First-principles data

an estimate of Ce³⁺'s light (r2SCAN+U ΔSCF and a learned potential's force constants) run on Rb4Sr2ZrNbO7N (space group Pc, #7) finished: estimated Ce³⁺ Stokes shift = 0.41 eV, estimated FWHM of each of the two Ce³⁺ emission bands at room temperature = 263 meV
an estimate of Ce³⁺'s light (PBEsol ΔSCF and a learned potential's force constants) run on GdLu2Al5O12 (space group I4122, #98) finished: estimated Ce³⁺ Stokes shift = 0.21 eV, estimated FWHM of each of the two Ce³⁺ emission bands at room temperature = 197 meV
an estimate of Ce³⁺'s light (r2SCAN+U ΔSCF and a learned potential's force constants) run on cuspidine-type Y4Si2O7N2 finished: estimated Ce³⁺ Stokes shift = 0.25 eV, estimated FWHM of each of the two Ce³⁺ emission bands at room temperature = 206 meV
an estimate of Ce³⁺'s light (PBEsol ΔSCF and a learned potential's force constants) run on Ca3Al2Hf2SiO12 (space group I41/acd, #142) finished: estimated Ce³⁺ Stokes shift = 0.22 eV, estimated FWHM of each of the two Ce³⁺ emission bands at room temperature = 200 meV
an estimate of Ce³⁺'s light (r2SCAN+U ΔSCF and a learned potential's force constants) run on Ba3HfO5 (space group I4/mcm, #140) (remark: in a strongly distorted host) finished: estimated Ce³⁺ Stokes shift = 0.82 eV, estimated FWHM of each of the two Ce³⁺ emission bands at room temperature = 361 meV
an estimate of Ce³⁺'s light (r2SCAN+U ΔSCF and a learned potential's force constants) run on SrCa3Lu8O16 (space group P-4m2, #115) finished: estimated Ce³⁺ Stokes shift = 0.46 eV, estimated FWHM of each of the two Ce³⁺ emission bands at room temperature = 278 meV
an estimate of Ce³⁺'s light (PBEsol ΔSCF and a learned potential's force constants) run on Li8Ca5MgSi4N12 (space group C2/m, #12) finished: estimated Ce³⁺ Stokes shift = 0.24 eV, estimated FWHM of each of the two Ce³⁺ emission bands at room temperature = 198 meV
an estimate of Ce³⁺'s light (PBEsol ΔSCF and a learned potential's force constants) run on RbBa2Sr2Ca2H5S4 (space group Ccce, #68) finished: estimated Ce³⁺ Stokes shift = 0.50 eV, estimated FWHM of each of the two Ce³⁺ emission bands at room temperature = 362 meV
an estimate of Ce³⁺'s light (PBEsol ΔSCF and a learned potential's force constants) run on BaSrLaAlO5 (space group Pbcm, #57) finished: estimated Ce³⁺ Stokes shift = 0.27 eV, estimated FWHM of each of the two Ce³⁺ emission bands at room temperature = 213 meV
an estimate of Ce³⁺'s light (r2SCAN+U ΔSCF and a learned potential's force constants) run on LiBaGa2AlN4 (space group P42/m, #84) finished: estimated Ce³⁺ Stokes shift = 0.09 eV, estimated FWHM of each of the two Ce³⁺ emission bands at room temperature = 126 meV
an estimate of Ce³⁺'s light (r2SCAN+U ΔSCF and a learned potential's force constants) run on Ba3GeO5 (space group I4/mcm, #140) finished: estimated Ce³⁺ Stokes shift = 0.46 eV, estimated FWHM of each of the two Ce³⁺ emission bands at room temperature = 272 meV
an estimate of Ce³⁺'s light (PBEsol ΔSCF and a learned potential's force constants) run on Sr2CaAlO4F (space group Ima2, #46) finished: estimated Ce³⁺ Stokes shift = 0.17 eV, estimated FWHM of each of the two Ce³⁺ emission bands at room temperature = 169 meV